At the PBE level, RbNa₂BO₃ (No. 59) shows a total magnetic moment per atom of 0.00 μ_B/atom. According to r²SCAN+U+rVV10, CoTeO₄ (No. 109) has a total magnetic moment per atom of 0.00 μ_B/atom. According to r²SCAN+rVV10, Cs2Mn2VS4 (Ibam) has a total magnetic moment per atom of 0.00 μ_B/atom. According to PBE, EuBeSiO4 (Cc) has a total magnetic moment per atom of 1.00 μ_B/atom. At the r²SCAN+U+rVV10 level, LiCd₁₃Ti₆Cl₃₈ (No. 148) (remark: the magnetic order is undecided) shows a total magnetic moment per atom of 0.22 μ_B/atom. According to r2SCAN, HoAu₂Si₂ (No. 139) (remark: 4f moments left out) has a total magnetic moment per atom of 0.00 μ_B/atom. According to r2SCAN, Cu3AsS3 (R3c) has a total magnetic moment per atom of 0.00 μ_B/atom. According to r²SCAN+U, Co₂OF₃ (No. 4) has a total magnetic moment per atom of 0.00 μ_B/atom. According to vdW-DF-cx, HfGePo2Te2 (Cm) has a total magnetic moment per atom of 0.00 μ_B/atom. According to r²SCAN+U, NbVOF₅ (No. 1) (remark: the magnetic order is undecided) has a total magnetic moment per atom of 0.38 μ_B/atom. According to r²SCAN+U, CrWO₃ (No. 155) has a total magnetic moment per atom of 0.00 μ_B/atom. At the r2SCAN level, ScAlO3 (P63/mmc) shows a total magnetic moment per atom of 0.00 μ_B/atom. According to r²SCAN+rVV10, AgCuIn₂Se₄ (No. 82) has a total magnetic moment per atom of 0.00 μ_B/atom. At the PBE level, NaSrPtAs (Pnma) shows a total magnetic moment per atom of 0.00 μ_B/atom. At the HSE06 level, FeOsO₄ (No. 109) shows a total magnetic moment per atom of 0.00 μ_B/atom. At the r²SCAN+rVV10 level, CoMn₂S₂Br₂ (No. 115) shows a total magnetic moment per atom of 0.00 μ_B/atom. At the r²SCAN+rVV10 level, AlF₃·H₂O (No. 8) shows a total magnetic moment per atom of 0.00 μ_B/atom. According to PBE, CsAlTe₂ (No. 15) has a total magnetic moment per atom of 0.00 μ_B/atom. At the r2SCAN level, Rh₆Al₇ (No. 166) shows a total magnetic moment per atom of 0.00 μ_B/atom. At the r²SCAN+rVV10 level, Hf5MnTe2 (I4/mcm) shows a total magnetic moment per atom of 0.00 μ_B/atom. According to r²SCAN+U, La4CoO8 (Cmmm) (remark: the magnetic order is undecided) has a total magnetic moment per atom of 0.08 μ_B/atom. According to r2SCAN, NaLiMnO₂ (No. 156) has a total magnetic moment per atom of 0.00 μ_B/atom. At the r2SCAN level, Co₄PtP (No. 156) shows a total magnetic moment per atom of 1.12 μ_B/atom. According to PBEsol, Ba₂ClF₃ (No. 129) has a total magnetic moment per atom of 0.00 μ_B/atom. At the r2SCAN level, cubic monostrontium ruthenate (No. 221) shows a total magnetic moment per atom of 0.41 μ_B/atom. Experimentally, SrRuO3 (orthorhombic perovskite, Pnma) has a saturation moment per atom of 0.32 μB (single crystal, magnetization). At the r2SCAN level, lithium nitridoferrate(III) (No. 8) shows a total magnetic moment per atom of 0.00 μ_B/atom. According to r²SCAN+rVV10, Pb₂MgF₆ (No. 147) has a total magnetic moment per atom of 0.00 μ_B/atom. At the r2SCAN level, Ca₃SiH₂ (No. 62) shows a total magnetic moment per atom of 0.00 μ_B/atom. According to r²SCAN+U, manganese(II) chromate (No. 7) has a total magnetic moment per atom of 0.83 μ_B/atom. As measured, Mn0.5Cr0.5O2 (alloy, orthorhombically distorted rutile, CaCl2 type, Pnnm) has a saturation moment per atom of 0.107 μB. At the r2SCAN level, TaIrSi (No. 216) shows a total magnetic moment per atom of 0.00 μ_B/atom. According to r²SCAN+U, MnFe₂O₆ (No. 149) has a total magnetic moment per atom of 0.11 μ_B/atom. According to r2SCAN, NaNi₃CoO₅ (No. 10) has a total magnetic moment per atom of 0.00 μ_B/atom.